Calculated properties

Hf8C3P2N3 (P-3m1)
functional: r²SCAN
plasma frequency: 3.06 eV
root-mean-square Fermi velocity: 5.17 ×10⁵ m/s
interconnect figure of merit ρλ: 28.4 ×10⁻¹⁶ Ω m²
lowest plasma frequency ω_p: 1.13 eV
largest intraband plasma frequency: 3.66 eV
product of resistivity and electron mean free path along the most favourable axis: 20.1 ×10⁻¹⁶ Ω m²

Au6ZnIn (P4/mmm)
functional: r²SCAN
plasma frequency: 8.12 eV
root-mean-square Fermi velocity: 12.0 ×10⁵ m/s
interconnect figure of merit ρλ: 9.18 ×10⁻¹⁶ Ω m²
lowest plasma frequency ω_p: 8.07 eV
largest intraband plasma frequency: 8.22 eV
product of resistivity and electron mean free path along the most favourable axis: 9.03 ×10⁻¹⁶ Ω m²

KCo2S2 (I4/mmm)
functional: r²SCAN
plasma frequency: 2.07 eV
root-mean-square Fermi velocity: 2.90 ×10⁵ m/s
interconnect figure of merit ρλ: 35.7 ×10⁻¹⁶ Ω m²
lowest plasma frequency ω_p: 0.08 eV
largest intraband plasma frequency: 2.54 eV
product of resistivity and electron mean free path along the most favourable axis: 23.8 ×10⁻¹⁶ Ω m²

Ti3VMo4 (Immm)
functional: r²SCAN
plasma frequency: 5.82 eV
root-mean-square Fermi velocity: 4.09 ×10⁵ m/s
interconnect figure of merit ρλ: 6.73 ×10⁻¹⁶ Ω m²
lowest plasma frequency ω_p: 5.37 eV
largest intraband plasma frequency: 6.17 eV
product of resistivity and electron mean free path along the most favourable axis: 6.08 ×10⁻¹⁶ Ω m²

face-centered cubic Pb
functional: r²SCAN
plasma frequency: 9.42 eV
root-mean-square Fermi velocity: 14.6 ×10⁵ m/s
interconnect figure of merit ρλ: 8.19 ×10⁻¹⁶ Ω m²
measured: plasma energy 7.36 eV (from a Drude fit to permittivity)

LaHfFe10 (Pmmm)
functional: r²SCAN
plasma frequency: 3.44 eV
root-mean-square Fermi velocity: 3.22 ×10⁵ m/s
interconnect figure of merit ρλ: 16.6 ×10⁻¹⁶ Ω m²
lowest plasma frequency ω_p: 2.64 eV
largest intraband plasma frequency: 3.81 eV
product of resistivity and electron mean free path along the most favourable axis: 13.3 ×10⁻¹⁶ Ω m²

MgZr3N (Pm-3m)
functional: r²SCAN
plasma frequency: 3.73 eV
root-mean-square Fermi velocity: 4.64 ×10⁵ m/s
interconnect figure of merit ρλ: 16.6 ×10⁻¹⁶ Ω m²

Ba3La3Cu6O14 (Fmm2)
functional: r²SCAN
plasma frequency: 1.70 eV
root-mean-square Fermi velocity: 5.05 ×10⁵ m/s
interconnect figure of merit ρλ: 86.6 ×10⁻¹⁶ Ω m²
lowest plasma frequency ω_p: 0.14 eV
largest intraband plasma frequency: 2.92 eV
product of resistivity and electron mean free path along the most favourable axis: 29.2 ×10⁻¹⁶ Ω m²